| compound | space group | case | functional | result | lab value |
|---|---|---|---|---|---|
| PtCu5Zn6 | Immm | - | MACE-MPA-0 (machine-learned potential) | arithmetic mean of the Voigt and Reuss shear moduli 37.39 GPa; E_VRH 101.6 GPa; Voigt-Reuss-Hill Poisson ratio ν_VRH 0.358; longitudinal wave velocity of the polycrystalline aggregate 4.242 km s⁻¹; polycrystalline transverse sound velocity 1.994 km s⁻¹; ΘD (elastic) 281.9 K | - |
| Ca4MgAg | P4/mmm | neutral Ca interstitial, 24-atom cell | r2SCAN+SOC | DOS near EF (about ±0.4 eV) 0.806 states/eV per atom | - |
| Ni6Co3Cu2Al | Immm | - | MACE-MPA-0 (machine-learned potential) | ΔHf -0.1 eV per atom | - |
| wolframite-type TaGaO4 | P2/c, #13 | - | HSE06 | theoretical maximum gap around the Fermi energy 5.134 eV; theoretical HOMO-LUMO gap 5.134 eV | band gap 4.61 eV (powder, diffuse reflectance) |